KSrSb in P4/nmm was studied in AM05, where its theoretical E_gap equals 1.27 eV. dicobalt boride in I4/mcm (uniaxial strain ε = +1% along [110]) was studied in PBEsol, where its theoretical E_gap equals 0.00 eV. In the lab, unstrained Co2B (I4/mcm) shows a band gap of 0 eV (a metal, no gap). Within optPBE-vdW, Lu4CuIn3 in P4/mmm is found to have a theoretical E_gap of 0.00 eV. Within LDA, TiCo3 in Pm-3m (in the unit cell of ZrCo3) is found to have a theoretical E_gap of 0.00 eV. Zr3Au in P4/mmm was studied in HSE06, where its theoretical E_gap equals 0.00 eV. Experimentally, Zr3Au (Pm-3n) has a band gap of 0 eV (a metal, no gap). Within HSE06+D3(BJ), Mg2ScAs2 in P-3m1 (-1% biaxial strain in the (10-10) plane) is found to have a theoretical E_gap of 0.00 eV. Within evGW0@r²SCAN, CaSe2 in C2/c is found to have a theoretical E_gap of 1.87 eV. ZrTa2W8 in C2/m was studied in r2SCAN, where its theoretical E_gap equals 0.00 eV. Within B1WC, NaO2Cl in Cmcm is found to have a theoretical E_gap of 3.64 eV. Within LDA, a two-dimensional crystal of ordered Hf0.8Zr0.2Se2 (biaxially strained in plane by +0.75%) is found to have a theoretical E_gap of 0.64 eV. Within HSE06, FeC6Si2N6 in P-3m1 is found to have a theoretical E_gap of 4.26 eV. Within GW (G0W0@r²SCAN), ordered Mg0.4Zn0.6Se in Imm2 (in the unit cell of Mg2Zn3S5) is found to have a theoretical E_gap of 3.82 eV.